Benchmark for Cs3Mo2I9 (P63/mmc)

Volume
- calculated, r2SCAN+U+rVV10: 41.56 Å³/atom
- measured: 40.18 Å³/atom (diffraction)